NbNaS$_{2}$ [P6$_{3}$/mmc]
functional: HSE06 hybrid DFT
calculated electronic band gap: 1.14 eV

HgPb$_{2}$O$_{2}$F$_{2}$ [C2/m]
functional: DD-r²SCANH with spin-orbit coupling
calculated electronic band gap: 4.41 eV

Cs2PbI2Cl2 [I4/mmm]
functional: HSE06 hybrid DFT
calculated electronic band gap: 3.10 eV
measured: optical gap 3.04 eV (direct, exciton absorption subtracted, UV-vis diffuse reflectance)

Ge$_{5}$Te$_{4}$Se [R3m]
functional: HSE06 hybrid DFT
calculated electronic band gap: 0.72 eV

cinnabar-type HgTe
functional: HSE06 hybrid DFT
calculated electronic band gap: 1.05 eV
measured: HgTe (phase not stated): band gap 0.0 eV (zero-gap material)

Ga$_{2}$ZnAsP$_{2}$H$_{3}$Se [Pm]
functional: HSE06 hybrid DFT
calculated electronic band gap: 2.45 eV

HBr [Cmc2$_{1}$]
functional: HSE06 hybrid DFT
calculated electronic band gap: 6.21 eV

Bi$_{2}$ICl [C2/m]
functional: HSE06 hybrid DFT
calculated electronic band gap: 1.00 eV

LiMnSb [R-3m]
functional: r2SCAN meta-GGA
calculated electronic band gap: 0.52 eV

BaPdBi [P213]
functional: DFT (PBEsol)
calculated electronic band gap: 0.00 eV

LiSbS$_{2}$ [P4/mmm]
functional: HSE06 hybrid DFT
calculated electronic band gap: 0.00 eV

FeRbS$_{2}$ [C2/c]
functional: r²SCAN+rVV10
calculated electronic band gap: 1.26 eV

Sn$_{2}$InCsTe$_{6}$ [P1]
functional: HSE06 hybrid DFT
calculated electronic band gap: 1.80 eV

GaRbSb$_{2}$ [P2$_{1}$/m]
functional: HSE06 hybrid DFT
calculated electronic band gap: 0.54 eV

CuRbO [Cmcm]
functional: HSE06 hybrid DFT
calculated electronic band gap: 2.33 eV

NbAg$_{2}$KS$_{4}$ [I-42m]
functional: DFT (PBE)
calculated electronic band gap: 0.92 eV

Rh$_{2}$YbP$_{2}$ [I4/mmm]
functional: r2SCAN meta-GGA
calculated electronic band gap: 0.00 eV

HgCs$_{2}$F$_{4}$ [I4/mmm]
functional: r2SCAN meta-GGA
calculated electronic band gap: 2.58 eV

Cd(IO3)2 [Pca21]
functional: r2SCAN meta-GGA
calculated electronic band gap: 3.82 eV

tetragonal SnSrO$_{3}$ [I4/mcm]
functional: DD-r²SCANH with spin-orbit coupling
calculated electronic band gap: 4.72 eV
measured: SnSrO3 (perovskite, Pnma): optical gap 4.06 eV

GaZn$_{2}$LiO$_{4}$ [I-42m]
functional: HSE06 hybrid DFT
calculated electronic band gap: 3.58 eV

ZnBaAsH [P3m1]
functional: r2SCAN meta-GGA
calculated electronic band gap: 1.42 eV

orthorhombic PdS$_{2}$
functional: HSE06 hybrid DFT
calculated electronic band gap: 1.19 eV
measured: band gap 0.7 eV

cubic BAs [F-43m]
functional: DD-RSH-CAM with spin-orbit coupling
calculated electronic band gap: 1.73 eV
measured: band gap 1.83 eV (zincblende, single crystal, UV-Vis transmission)